Calculated properties

Task: estimate the r2SCAN meta-GGA result for layered LiCoO2 (space group R-3m).
Answer: static dielectric constant κ 13.2

Task: estimate the r2SCAN+rVV10 result for KHoS2 (space group P6_3/mmc, hexagonal).
Answer: E_f -2.20 eV per atom

Task: estimate the r2SCAN+U result for MgNiF6 (space group R-3, rhombohedral).
Answer: minimum over directions of the r2SCAN lattice thermal conductivity (LTC) at 300 K 9.39 W/m-K, lattice thermal conductivity anisotropy κ_max/κ_min at 300 K (r2SCAN) 1.3, r2SCAN BTE mode-averaged phonon linewidth normalized by frequency at 300 K 1.8 %, lattice thermal conductivity along the most conductive direction at 300 K (BTE, r2SCAN) 12.67 W/m-K, mean free path above which phonons carry half of the heat at 300 K (Boltzmann transport, r²SCAN) 37.2 nm and isotropic average of the lattice thermal conductivity tensor at 300 K without isotopic disorder (phonon Boltzmann equation, r2SCAN meta-GGA) 10.55 W/m-K

Q: What does r2SCAN meta-GGA give for cubic perovskite KTaO3?
A: The E_f is -2.93 eV per atom.
Measurements on it find a formation enthalpy of -1408 kJ/mol, or -2.919 eV/atom (perovskite, powder, calorimetry).

Q: What does r2SCAN, averaged at 300 K give for B3AsP2 (space group R3m, rhombohedral)?
A: The average hole effective mass is 0.382 m_0.

Q: What does r2SCAN meta-GGA give for AuSiSb (space group R3m, rhombohedral)?
A: The calculated EP at the smallest direct gap is 9.50 eV and the calculated optical absorption edge minus bandgap is 1.19 eV.

Q: What does r2SCAN+rVV10 give for beta-ZnC2O4?
A: The wavenumber of the softest optical phonon is 85 cm⁻¹, the maximum zone-center phonon frequency with LO-TO splitting is 1763 cm⁻¹, the total hyperbolic bandwidth is 442 cm⁻¹ and the ω_min of the polar optical modes is 85 cm⁻¹.

Q: What does r2SCAN meta-GGA give for KNa2Al3F12 (space group C2/m, monoclinic)?
A: The density is 2.51 g cm⁻³ and the cohesive energy (E_coh) is 4.93 eV per atom.